First-principles data

SOGGA run on BaCaGe (barium calcium germanide) (Pnma, no. 62), (100) facet, 12.7 Å film finished: work function Φ = 3.48 eV
r2SCAN run on V4Ni2P3 (Amm2), (010) surface, 10.5 Å film finished: calculated band gap = 0.00 eV
r2SCAN run on α-quartz SiO2, Sn_Si defect, 1 in 9 finished: c-axis lattice parameter = 5.481 Å, average of the 4 shortest interatomic distances from the doping site = 1.920 Å, ΔV/V (per-atom volumes) = 4.384 %
r2SCAN run on HgBiAs, (11-20) film, about 8 Å thick finished: calculated Eg (direct) = 1.014 eV
PBEsol run on ZnAl2Te4 (zinc aluminum telluride) (P-42m, no. 111), In_Zn defect, 1 in 4 (remark: doubtful: the moment doesn't fit the electron count, so bands are partly filled on this k-mesh) finished: net magnetic moment of the simulation cell (spin only) = 0.808 μB, maximum local spin moment = 0.148 μB
r2SCAN+rVV10 run on Co4AgAl5 intermetallic (P4/mmm, no. 123), (110) facet, 8.0 Å film finished: surface formation energy = 2.32 J/m^2
PBEsol run on WCr2 intermetallic (P6_3/mmc, no. 194) (remark: without LO-TO splitting) finished: ω_max(Γ) = 403 1/cm
r2SCAN run on ZrTi3Nb3 intermetallic (P2_1/m, no. 11), (100) facet, 13.3 Å film finished: mean nearest-neighbor separation = 2.649 Å, vertical distance between the film's topmost and bottommost nuclei = 12.54 Å, minimum distance between any two atoms = 2.451 Å
HSE06 run on Ta2NiSi2 (tantalum nickel silicide) (C2/m, no. 12) (remark: doubtful: it includes the strain energy of another functional's geometry) finished: formation energy = -0.72 eV atom⁻¹
rVV10 run on zinc-blende AlAs, V_As⁰ defect, 54-atom cell, As-rich (remark: doubtful: it includes the strain energy of another functional's geometry) finished: formation enthalpy = 3.50 eV
WC run on FeB (iron boride) (Cmcm, no. 63) finished: mean density of states in a window of roughly ±0.4 eV centred on EF = 0.782 states/eV per atom, DOS spin polarization near EF = -51.33 %, maximum local spin moment = 1.167 μB [measured: FeB (Pnma): ordered moment = 1.1 μB (for Fe, 4 K, magnetisation)]
PBEsol run on Zr2PdAl intermetallic (P4/mmm, no. 123) finished: elastic constant C33 = 198.8 GPa, elastic constant C44 = 84.58 GPa, ν (Hill average) = 0.305, polycrystalline P-wave velocity = 5.277 km/s, polycrystalline shear wave velocity = 2.792 km/s, Debye characteristic temperature from elastic data = 353.9 K